Calculated properties

With SevenNet-l3i5 (machine-learned potential), we obtain for Zr5Fe (C2/m, monoclinic) a Hill shear modulus of 16.50 GPa, a VRH-averaged elastic modulus E of 46.61 GPa, a ν (Hill average) of 0.412, a polycrystalline longitudinal sound velocity of 4.064 km/s, a S-wave velocity of the polycrystalline material of 1.570 km/s and a Debye temperature from elastic constants of 191.6 K.
With PBEsol, we obtain for ordered PbS0.75Te0.25 (Amm2, orthorhombic) a formation energy of -0.5 eV per atom.
With PBEsol+SOC, we obtain for Ta3MnFe2 (P4/mmm) (remark: doubtful) a magnetic moment per atom of 0.3 μB/atom.
Calculations on NiAlCl6 (C2/m, monoclinic) with r2SCAN+rVV10 yield a ρ_calc of 2.914 g/cm³, a ⟨d_NN⟩ of 2.258 Å, a lattice constant a of 11.70 Å, a lattice parameter b of 10.28 Å, a unit cell dimension c of 5.783 Å and a β (conventional cell) of 102.1 degrees.
With r²SCAN, we obtain for Fr2NaLiTe2 (P-4m2, tetragonal) a conduction-band effective mass of 0.22 m_0.
Calculations on W18O49 (P2/m) (-0.75% biaxial strain in the (001) plane) with PBEsol yield a V/N of 13 A^3/atom. Experiment gives unstrained W18O49 (P2/m) a volume of 13.16 Å³/atom (diffraction).
Calculations on α-tellurium(IV) oxide (under biaxial strain of +3% in the (001) plane) with HSE06 yield a lowest photon energy hν with α ≥ 10 μm⁻¹ of 4.557 eV, a R at 589 nm of 12.98 %, a refractive index at a wavelength of 589 nm of 2.126 and an imaginary part of the refractive index at 589 nm of 0.000. Experimentally, unstrained TeO2 (P41212) has a refractive index of 2.26 (at 633 nm).
Calculations on Ac2Sc4O8IBr (I4/mmm, tetragonal) with r²SCAN yield a computed direct band gap of 2.128 eV.
Calculations on antiperovskite Ca3SnO (Pm-3m) (-0.75% uniaxial strain along [111]) with PBEsol yield a total energy per atom referenced to zero strain of 0.529 meV atom⁻¹ and a stress along the uniaxial loading direction (positive for tension) of -0.953 GPa.
Calculations on Rb4O8ICl3 (Imm2) (+1% uniaxial strain along [010]) with r²SCAN yield a maximum first-shell bond length around oxygen of 1.869 Å and a mean lateral strain ε_lat of -0.216 %.
Calculations on a sheet of Bi2O2ClBr (biaxial in-plane strain ε = -2%) with PBEsol (remark: without LO-TO splitting) yield a highest phonon wavenumber at q = 0 (without LO–TO splitting) of 542 cm⁻¹.
Calculations on Sr2RhCdN (P4/mmm) with MS0 yield a formation energy of -0.4 eV per atom.
Calculations on NaCu2VTe4 (P-42m, tetragonal) with MACE-MPA-0 (machine-learned potential) yield a C11 of 37.37 GPa, a C12 of 4.23 GPa, a C13 of 4.61 GPa, a C33 of 7.23 GPa and a C44 of -3.49 GPa.
Calculations on Sc2InSbO6 (R3, rhombohedral) with SevenNet-0 (machine-learned potential) yield a bulk modulus of 117 GPa.
With LDA, we obtain for TaWCSi (R3m, rhombohedral) an electronic density of states near the Fermi level (within about 0.2 eV) of 0.732 states/eV per atom and a mean magnitude of the group velocity on the Fermi surface of 4.148 10⁵ m/s.
With MACE-MPA-0 (machine-learned potential), we obtain for CoLa2C2 (I4/mmm, tetragonal) a frequency of the lowest Γ-point optical mode (negative values denote imaginary frequencies) of 91.81 cm⁻¹.
With PET-MAD-S 1.6 (machine-learned potential), we obtain for WGaCl6 (F-43m, cubic) a frequency of the lowest Γ-point optical mode (negative values denote imaginary frequencies) of -67.26 cm⁻¹.
Calculations on TaSn3Se8 (P-3m1, trigonal) with HSE06 yield an electronic density of states near the Fermi level (within about 0.4 eV) of 0.164 states/eV per atom.
With MACE-MPA-0 (machine-learned potential), we obtain for GaAl4PSb4 (R3m, rhombohedral) a Hill shear modulus of 26.35 GPa, a VRH-averaged elastic modulus E of 68.49 GPa, a C11 of 96.14 GPa, a C12 of 39.18 GPa, a C13 of 33.58 GPa and a C33 of 108.4 GPa.
Calculations on Hf2PtS6 (P-3m1, trigonal) with RPA@r2SCAN yield a formation energy of -1.4 eV per atom.
With r²SCAN, we obtain for Ag2GeSTe2 (Cmc21, orthorhombic) a lowest photon energy hν with α ≥ 10 μm⁻¹ of 0.984 eV, a R at 589 nm of 30.47 %, a refractive index at a wavelength of 589 nm of 2.940, an imaginary part of the refractive index at 589 nm of 1.179, a refractive index at a wavelength of 193 nm of 1.803 and an imaginary part of the refractive index at 193 nm of 1.987.
Calculations on GeMg4O5 (I4/mmm, tetragonal) (at 15 GPa) with PBEsol yield a refractive index at a wavelength of 589 nm of 2.037, a refractive index at a wavelength of 193 nm of 2.350 and an imaginary part of the refractive index at 193 nm of 0.736.
With r²SCAN, we obtain for Zr6RuO (P-1, triclinic) a lattice constant a of 5.057 Å, a lattice parameter b of 5.728 Å, a unit cell dimension c of 5.845 Å, a ρ_calc of 7.195 g/cm³ and a ⟨d_NN⟩ of 2.321 Å.
With TASK, we obtain for C4H4Cl2 (P-1, triclinic) (remark: doubtful) a m_h* (harmonic average over directions) of 3.894 m_0.
Calculations on CdTiSO6 (P-31c, trigonal) with mBJ yield a conduction-band effective mass of 1.68 m_0.
With HSE06, we obtain for LaAu2SbAs (P4/nmm, tetragonal) (at the lattice parameters of LaPd2SbAs) (remark: doubtful) an electronic density of states near the Fermi level (within about 0.2 eV) of 0.186 states/eV per atom.
Calculations on alpha-PbO2-type magnesium dihydride with HSE06 yield a conduction-band effective mass of 0.51 m_0.
Calculations on Pb2Y2ZnW2O12 (R-3) (+1% biaxial strain in the (0001) plane, other dimensions held) with PBEsol yield a m_h* (harmonic average over directions) of 0.952 m_0, a total energy per atom referenced to zero strain of 2.295 meV atom⁻¹ and an average in-plane stress (tensile positive) of 3.312 GPa.
With r²SCAN, we obtain for Co4Ga3Al (R-3m) (at 4.5 GPa) a lattice constant a of 3.986 Å, a unit cell dimension c of 19.53 Å, a ρ_calc of 8.750 g/cm³, a ⟨d_NN⟩ of 2.430 Å, a shortest center-to-vertex distance in the Co coordination polyhedron of 2.421 Å and a maximum first-shell bond length around cobalt of 2.462 Å.
Calculations on PdIn2 (Fm-3m) with HSE06 yield a computed energy gap of 0.0 eV.
With Stillinger-Weber (force field), we obtain for Cd4Hg2S5Se (P3m1, trigonal) a Hill shear modulus of 33.19 GPa, a VRH-averaged elastic modulus E of 84.19 GPa, a C11 of 107.7 GPa, a C12 of 38.49 GPa, a C13 of 35.17 GPa and a C33 of 112.5 GPa.
With PBEsol, we obtain for TaSb2BiO10 (Cm, monoclinic) (at 8 GPa) a conduction-band effective mass of 0.42 m_0.